DFT results

AlScGaN3 (aluminum scandium gallium nitride) [I4mm] | PET-OMat-S (machine-learned potential) | volume per atom: 10.0 Å3/atom
Nb2WMo2 [Fmm2] | r2SCAN meta-GGA | volume per atom: 16.6 Å3/atom
SnSi2Ge3 [Cm] | DFT (PBEsol) | volume per atom: 23.6 Å3/atom
columbite-type tin(IV) oxide | DFT (PBEsol) | volume per atom: 11.9 Å3/atom; vs observed: SnO2 (P42/mnm): volume 11.97 Å³/atom (diffraction)
rock-salt terbium monoselenide | MACE-MPA-0 (machine-learned potential) | volume per atom: 24.2 Å3/atom; vs observed: volume 23.65 Å³/atom (diffraction)
Nb3C2N [P6322] | AM05 | volume per atom: 10.9 Å3/atom
Cd2MgZnTe4 (cadmium magnesium zinc telluride) [P-42m] | DFT (PBEsol) | volume per atom: 32.1 Å3/atom
In2AlGaO6 (indium aluminum gallium oxide) [Cm] | DFT-LDA | volume per atom: 11.0 Å3/atom
rock-salt scandium monosulphide | DFT (PBE) | volume per atom: 17.7 Å3/atom; vs observed: volume 17.23 Å³/atom (diffraction)
GaInPAs [Cm] | DFT (PBE) | volume per atom: 25.0 Å3/atom
CoAgCu intermetallic [I4mm] | DFT-LDA | volume per atom: 12.4 Å3/atom
marcasite-type osmium diantimonide | SevenNet-0 (machine-learned potential) | volume per atom: 22.3 Å3/atom; vs observed: volume 21.24 Å³/atom (298 K, diffraction)
beta-trisilicon tetranitride | DFT (PBE) | volume per atom: 10.6 Å3/atom; vs observed: volume 10.39 Å³/atom (150 K, diffraction)
AlIn3O6 (aluminum indium oxide) [R3] | DFT (PBE) | volume per atom: 12.0 Å3/atom
sodium nitrite [Imm2] | PBE+D3(BJ) | volume per atom: 13.4 Å3/atom; vs observed: volume 13.83 Å³/atom (diffraction)
CuAlW2O8 [C2/c] | DFT (PBE) | volume per atom: 10.7 Å3/atom
CoCu2 intermetallic [Fm-3m] | MACE-MPA-0 (machine-learned potential) | volume per atom: 14.6 Å3/atom
SnSi2Ge [P3m1] | PBE+SOC | volume per atom: 25.1 Å3/atom
Ge2SnSiO8 [P1] | MACE-MPA-0 (machine-learned potential) | volume per atom: 18.1 Å3/atom
CuZnSe2 (copper zinc selenide) [R3m] | SevenNet-0 (machine-learned potential) | volume per atom: 22.4 Å3/atom
GeSiO4 [P21] | DFT (PBE) | volume per atom: 15.4 Å3/atom
Mo4SSeTe6 [Pm] | PBE+D3(BJ) | volume per atom: 22.9 Å3/atom
Pb2HfZrO6 [Pmm2] | DFT (PBEsol) | volume per atom: 14.3 Å3/atom
trigonal NaK3Se2O8 | r2SCAN meta-GGA | volume per atom: 15.8 Å3/atom; vs observed: volume 16.29 Å³/atom (diffraction)
O1-NiO2 [P-3m1] | PBE+D3(BJ) | volume per atom: 10.1 Å3/atom
CdI2-type anhydrous magnesium chloride | PBE+D3 | volume per atom: 22.7 Å3/atom; vs observed: volume 22.68 Å³/atom (diffraction)
Ca3La intermetallic [Pm-3m] | DFT (PBE) | volume per atom: 41.4 Å3/atom
PdNi4 intermetallic [R-3m] | DFT (PBEsol) | volume per atom: 11.4 Å3/atom
ZrTi2N3 (zirconium titanium nitride) [C2/m] | PET-OMat-S (machine-learned potential) | volume per atom: 10.5 Å3/atom
MnZn3 intermetallic [P63/mmc] | vdW-DF | volume per atom: 14.7 Å3/atom; vs observed: MnZn3 (Pm-3m): volume 14.38 Å³/atom (diffraction)
Mg3Au [P63/mmc] | EAM (force field) | volume per atom: 22.7 Å3/atom; vs observed: volume 19.72 Å³/atom (diffraction)
Li2Mg [Cmcm] | DFT (PBE) | volume per atom: 20.5 Å3/atom